Calculated properties

## AlAsO4 (F-43m)
r2SCAN+D3(BJ)-ATM results
volume: 19.8 Å³ per atom
lab value: AlAsO4 (P3121): volume = 13.63 Å³/atom (293 K, diffraction)

## LuSbS (I4/mmm, No. 139)
HSE06 results
volume: 22.9 Å³ per atom